DFT results

* ordered AlP₀.₅Sb₀.₅ (P4̄m2): r²SCAN theoretical direct gap Eg,dir 0.968 eV
* ordered Hf₀.₅Ti₀.₅C (P4/mmm): optB88-vdW (remark: doubtful: it includes the strain energy of another functional's geometry) E_mix (ref. TiC and HfC, both Fm3̄m) 59.48 meV per atom
* zinc-blende ZnSe, +2% uniaxial strain along [111], other dimensions held: PBEsol mean nearest-neighbor separation 2.451 Å, minimum first-shell coordination distance d_min of Se 2.451 Å, largest Se–ligand distance in the first coordination shell 2.465 Å
* wurtzite AlN (P63mc): PBEsol lowest zone-centre optic mode frequency (negative when imaginary) 235.7 cm^-1
* gamma-TiAl, at 15 GPa: LDA density of states N(E) averaged over approximately EF ± 0.2 eV 0.825 states/eV per atom, average vF 4.020 10⁵ m/s
* ordered InP₀.₇₅Sb₀.₂₅ (P4̄3m): PBEsol lattice parameter a 6.041 Å, ρ 5.077 g/cc, mean nearest-neighbor separation 2.597 Å
* Li2AlZn (F-43m), 1 + 1 superlattice: PET-MAD-S 1.6 (machine-learned potential) bulk modulus B0 43 GPa
* Y₃ZrB₈ (P6/mmm): PET-OMAD-S (machine-learned potential) formation energy from the elements -0.7 eV/atom
* ordered Mg₀.₅Hg₀.₅S (P4̄m2), -2% biaxial strain in the (001) plane: SevenNet-l3i5 (machine-learned potential) volume per atom 25 Å3/atom
* Ti₂TaAl₅ (P4/mmm): PBE (remark: doubtful: it includes the strain energy of another functional's geometry) formation energy from the elements -0.4 eV/atom
* Ruddlesden-Popper Ba₂SnO₄ (I4/mmm), +0.8% uniaxial strain along [001]: rigid-ion Morse (force field) elastic strain energy 0.502 meV per atom, uniaxial normal stress (compression negative) 1.218 GPa
* NaSnAs (P6₃mc): LDA (remark: doubtful: the gap is so narrow that the bands may be crossed or inverted) theoretical VBM–CBM gap 0.1 eV [measured: band gap = 0.65 eV (powder, diffuse reflectance)]